{"formula": "CdZrO3", "sg": "R3c", "case": "uniaxial strain ε = -3% along [1-100]", "xc": "GGA-PBEsol", "lattice constant a [Å]": 5.439, "lattice constant c [Å]": 14.66, "density [g/cm³]": 6.543, "mean distance to the nearest neighbour [Å]": 2.077, "shortest distance from Cd to its first shell of neighbours [Å]": 2.201, "longest distance from Cd to its first shell of neighbours [Å]": 2.517}
{"formula": "MoCrSb4", "sg": "P2/m", "case": "ε_biax = -0.5% in the (001) plane", "xc": "GGA-PBEsol", "lattice constant a [Å]": 6.043, "lattice constant b [Å]": 3.204, "lattice constant c [Å]": 6.922, "density [g/cm³]": 7.867, "mean distance to the nearest neighbour [Å]": 2.678, "shortest distance from Cr to its first shell of neighbours [Å]": 2.667}
{"formula": "AgBiSbCl", "sg": "R3m", "case": "at 1 GPa", "xc": "GGA-PBE", "lattice constant a [Å]": 4.206, "lattice constant c [Å]": 26.32, "density [g/cm³]": 5.858, "mean distance to the nearest neighbour [Å]": 2.722, "mean distance from the Ag site to its 4 nearest neighbours [Å]": 2.639}
{"formula": "Pb3SnTi2O9", "sg": "Pmm2", "case": "ε_biax = +2.4% in the (010) plane", "xc": "GGA-PBE", "lattice constant a [Å]": 3.958, "lattice constant b [Å]": 11.39, "lattice constant c [Å]": 5.009, "density [g/cm³]": 7.205, "mean distance to the nearest neighbour [Å]": 2.027, "shortest distance from Pb to its first shell of neighbours [Å]": 2.458}
{"formula": "TiWO5", "sg": "Amm2", "xc": "LDA", "lattice constant a [Å]": 3.742, "lattice constant b [Å]": 3.780, "lattice constant c [Å]": 12.55, "density [g/cm³]": 5.830, "mean distance to the nearest neighbour [Å]": 1.874, "shortest distance from W to its first shell of neighbours [Å]": 1.810}
{"formula": "Ti3Cr3S", "sg": "Cm", "case": "ε_biax = +0.8% in the (010) plane", "xc": "LDA", "lattice constant a [Å]": 4.883, "lattice constant b [Å]": 7.577, "lattice constant c [Å]": 5.034, "density [g/cm³]": 5.922, "mean distance to the nearest neighbour [Å]": 2.283, "shortest distance from Ti to its first shell of neighbours [Å]": 2.373}
{"formula": "CsHgBr3", "sg": "Pm-3m", "xc": "GGA-PBEsol", "lattice constant a [Å]": 5.547, "density [g/cm³]": 5.578, "mean distance to the nearest neighbour [Å]": 3.003, "shortest distance from Hg to another atom [Å]": 2.773, "experiment": "a = 5.77 Å (perovskite)"}
{"formula": "ordered W0.5Mo0.5Se0.5Te1.5", "sg": "P3m1", "case": "ε_biax = -2.4% in the (0001) plane", "xc": "rev-vdW-DF2", "lattice constant a [Å]": 3.394, "lattice constant c [Å]": 13.97, "density [g/cm³]": 8.834, "mean distance to the nearest neighbour [Å]": 2.661, "shortest distance from Te to its first shell of neighbours [Å]": 2.715, "longest distance from Te to its first shell of neighbours [Å]": 2.718}
{"formula": "BaScMn4O7", "sg": "C2", "xc": "PBE+U", "lattice constant a [Å]": 8.864, "lattice constant b [Å]": 9.198, "lattice constant c [Å]": 6.268, "β of the conventional cell [°]": 134.8}
{"formula": "Li4GeCO6", "sg": "C2", "xc": "r²SCAN", "lattice constant a [Å]": 9.376, "lattice constant b [Å]": 5.314, "lattice constant c [Å]": 5.654, "density [g/cm³]": 2.955, "mean distance to the nearest neighbour [Å]": 1.638, "β of the conventional cell [°]": 123.8}
{"formula": "ordered InP0.6Sb0.4", "sg": "Cm", "xc": "GGA-PBEsol", "lattice constant a [Å]": 14.34, "lattice constant b [Å]": 4.338, "lattice constant c [Å]": 10.63, "density [g/cm³]": 5.254, "mean distance to the nearest neighbour [Å]": 2.601, "β of the conventional cell [°]": 119.5}
{"formula": "Al2NP", "sg": "R3m", "xc": "GGA-PBEsol", "lattice constant a [Å]": 3.446, "lattice constant c [Å]": 17.44, "density [g/cm³]": 2.749, "mean distance to the nearest neighbour [Å]": 2.027, "shortest distance from N to its first shell of neighbours [Å]": 1.901, "longest distance from N to its first shell of neighbours [Å]": 2.054}
{"formula": "NbZrSi2O8", "sg": "Amm2", "case": "at a pressure of 1.5 GPa", "xc": "GGA-PBEsol", "lattice constant a [Å]": 3.626, "lattice constant b [Å]": 5.915, "lattice constant c [Å]": 11.92, "density [g/cm³]": 4.785, "mean distance to the nearest neighbour [Å]": 1.850}
{"formula": "Sc2AlBiO6", "sg": "R3", "case": "ε_biax = +2% in the (0001) plane", "xc": "GGA-PBEsol", "lattice constant a [Å]": 5.492, "lattice constant c [Å]": 13.47, "density [g/cm³]": 5.972, "mean distance to the nearest neighbour [Å]": 2.026, "shortest distance from Bi to its first shell of neighbours [Å]": 2.331, "longest distance from Bi to its first shell of neighbours [Å]": 2.482}
{"formula": "ordered Si0.5Ge0.5", "sg": "Cm", "case": "at a pressure of 1 GPa", "xc": "GGA-PBEsol", "lattice constant a [Å]": 12.97, "lattice constant b [Å]": 3.916, "lattice constant c [Å]": 5.532, "density [g/cm³]": 3.945, "mean distance to the nearest neighbour [Å]": 2.373, "shortest distance from Ge to its first shell of neighbours [Å]": 2.395}
{"formula": "NiAgAl2", "sg": "R3m", "xc": "GGA-PBE", "lattice constant a [Å]": 2.853, "lattice constant c [Å]": 25.71, "density [g/cm³]": 6.061, "mean distance to the nearest neighbour [Å]": 2.597}
{"formula": "ZnSc2SiO6", "sg": "I4/m", "case": "at a pressure of 8 GPa", "xc": "LDA", "lattice constant a [Å]": 5.033, "lattice constant c [Å]": 7.115, "density [g/cm³]": 5.149, "mean distance to the nearest neighbour [Å]": 1.821, "shortest distance from O to its first shell of neighbours [Å]": 1.688, "longest distance from O to its first shell of neighbours [Å]": 1.870}
{"formula": "Ni3Si", "sg": "Pm-3m", "case": "+2.4% biaxial strain in the (111) plane", "xc": "GGA-PBEsol", "lattice constant a [Å]": 3.499, "density [g/cm³]": 7.920, "mean distance to the nearest neighbour [Å]": 2.442, "shortest distance from Ni to its first shell of neighbours [Å]": 2.442, "longest distance from Ni to its first shell of neighbours [Å]": 2.506, "strain normal to the (111) plane [%]": -1.514, "experiment": "unstrained Ni3Si (cubic, Pm-3m): density 7.9 g/cm³; unstrained Ni3Si (L1_2, Pm-3m): a = 3.5 Å"}
{"formula": "Pb3ZrTi2O9", "sg": "P4mm", "xc": "GGA-PBEsol", "lattice constant a [Å]": 3.953, "lattice constant c [Å]": 12.60, "density [g/cm³]": 8.036, "mean distance to the nearest neighbour [Å]": 2.044, "shortest distance from Zr to its first shell of neighbours [Å]": 1.972, "longest distance from Zr to its first shell of neighbours [Å]": 2.042}
{"formula": "ZnSiN2", "sg": "P3m1", "case": "at a pressure of 4.5 GPa", "xc": "GGA-PBE", "lattice constant a [Å]": 3.049, "lattice constant c [Å]": 5.226, "density [g/cm³]": 4.795, "mean distance to the nearest neighbour [Å]": 1.784, "shortest distance from Zn to its first shell of neighbours [Å]": 1.944, "longest distance from Zn to its first shell of neighbours [Å]": 2.085}
{"formula": "NiPS3", "sg": "C2/m", "case": "uniaxial strain ε = +2% along [100]", "xc": "PBE+D3(BJ)", "remark": "not the ground state", "lattice constant a [Å]": 5.878, "lattice constant b [Å]": 9.920, "lattice constant c [Å]": 6.449, "density [g/cm³]": 3.453, "mean distance to the nearest neighbour [Å]": 2.122, "shortest distance from S to its first shell of neighbours [Å]": 2.048, "experiment": "NiPS3 (C2/m): a = 5.808, b = 10.095, c = 6.63 Å (powder X-ray diffraction, on the paper's own axes)"}
{"formula": "ordered CsNbI1.5Br1.5", "sg": "Amm2", "xc": "LDA", "lattice constant a [Å]": 5.750, "lattice constant b [Å]": 7.988, "lattice constant c [Å]": 14.08, "density [g/cm³]": 5.504, "mean distance to the nearest neighbour [Å]": 2.865, "shortest distance from Br to its first shell of neighbours [Å]": 2.670}
{"formula": "Mo3Ru3P2", "sg": "Pm", "case": "at a pressure of 6 GPa", "xc": "GGA-PBEsol", "lattice constant a [Å]": 4.996, "lattice constant b [Å]": 2.927, "density [g/cm³]": 9.890, "mean distance to the nearest neighbour [Å]": 2.415, "shortest distance from Ru to its first shell of neighbours [Å]": 2.296, "longest distance from Ru to its first shell of neighbours [Å]": 2.927}
{"formula": "ordered Ga0.125Al0.875", "sg": "Cmmm", "xc": "GGA-PBEsol", "remark": "doubtful: the k-mesh, or the interpolation on it, may be too coarse", "lattice constant a [Å]": 8.220, "lattice constant c [Å]": 2.804, "mean distance to the nearest neighbour [Å]": 2.804, "shortest distance from Al to its first shell of neighbours [Å]": 2.804, "longest distance from Al to its first shell of neighbours [Å]": 2.886}
{"formula": "NaLiMn2O4", "sg": "P2", "xc": "GGA-PBEsol", "lattice constant a [Å]": 2.813, "lattice constant b [Å]": 6.054, "lattice constant c [Å]": 4.669, "density [g/cm³]": 4.256, "mean distance to the nearest neighbour [Å]": 1.979, "β of the conventional cell [°]": 90.06}
{"formula": "Ti3C2 MXene", "sg": "P63/mmc", "case": "at a pressure of 4 GPa", "xc": "GGA-PBEsol", "lattice constant a [Å]": 3.019, "lattice constant c [Å]": 14.82, "density [g/cm³]": 4.758, "mean distance to the nearest neighbour [Å]": 2.065, "shortest distance from C to its first shell of neighbours [Å]": 2.041, "longest distance from C to its first shell of neighbours [Å]": 2.160}
{"formula": "NaBiO2", "sg": "P4mm", "case": "at 2.5 GPa", "xc": "GGA-PBE", "lattice constant a [Å]": 4.118, "lattice constant c [Å]": 3.601, "density [g/cm³]": 7.178, "mean distance to the nearest neighbour [Å]": 2.245, "shortest distance from Na to its first shell of neighbours [Å]": 2.285, "longest distance from Na to its first shell of neighbours [Å]": 2.285}
{"formula": "ordered Ga0.5Al0.5N", "sg": "R3m", "case": "ordering with R3m symmetry, 50% of pairs unlike", "xc": "r²SCAN", "lattice constant a [Å]": 3.135, "lattice constant c [Å]": 61.44, "density [g/cm³]": 4.751, "mean distance to the nearest neighbour [Å]": 1.902}
{"formula": "Li2PbSn", "sg": "P4/mmm", "case": "uniaxial strain ε = -1.5% along [110]", "xc": "GGA-PBE", "lattice constant a [Å]": 4.937, "lattice constant c [Å]": 3.522, "density [g/cm³]": 6.575, "mean distance to the nearest neighbour [Å]": 3.032, "shortest distance from Pb to its first shell of neighbours [Å]": 3.032, "longest distance from Pb to its first shell of neighbours [Å]": 3.032}
{"formula": "Sr4In2PN", "sg": "Amm2", "case": "uniaxial strain ε = -1% along [100]", "xc": "GGA-PBE", "lattice constant a [Å]": 5.503, "lattice constant b [Å]": 3.941, "lattice constant c [Å]": 22.45, "density [g/cm³]": 4.264, "mean distance to the nearest neighbour [Å]": 2.845, "shortest distance from P to its first shell of neighbours [Å]": 2.877}
{"formula": "ordered MoS1.5Se0.5", "sg": "Pmn21", "case": "ε_biax = -1.5% in the (010) plane", "xc": "PBE+D3(BJ)", "lattice constant a [Å]": 3.132, "lattice constant b [Å]": 12.36, "lattice constant c [Å]": 5.418, "density [g/cm³]": 5.814, "mean distance to the nearest neighbour [Å]": 2.410, "shortest distance from Mo to its first shell of neighbours [Å]": 2.382}
{"formula": "ordered Hf0.5Zr0.5O2", "sg": "Cmmm", "case": "uniaxial strain ε = +2% along [100]", "xc": "GGA-PBEsol", "lattice constant a [Å]": 6.964, "lattice constant b [Å]": 6.851, "lattice constant c [Å]": 3.199, "density [g/cm³]": 7.262, "mean distance to the nearest neighbour [Å]": 2.090, "shortest distance from Hf to its first shell of neighbours [Å]": 2.076}